Calculations on Bi3S3O2 (I4/mmm) (at 1 GPa) with rev-vdW-DF2 yield an average volume per atom of 20.5 Å^3/atom. In experiments on Bi3S3O2 (I4/mmm) at ambient pressure, the volume is 20.31 Å³/atom (diffraction).
With HSE06, we obtain for LaPtSnSi (Cmcm) an average volume per atom of 22.3 Å^3/atom.
With PBEsol, we obtain for CoNiAl2 (I4/mmm) an average volume per atom of 11.5 Å^3/atom.
Calculations on Mo3S4 (R-3) (at 3 GPa) with r2SCAN yield an average volume per atom of 18.6 Å^3/atom. In experiments on Mo3S4 (R-3) at ambient pressure, the volume is 18.99 Å³/atom (diffraction).